Q: What does DFT (r2SCAN) give for ZrCo3B2 (P6/mmm) (+1% uniaxial strain along [11-20])?
A: The volume is 10.2 Å³/atom.
Experimentally, unstrained ZrCo3B2 (P6/mmm) has a volume of 10.39 Å³/atom (diffraction).

Task: estimate the PBE+U result for LiMnNbO4 (P4322).
Answer: volume 12.1 Å³/atom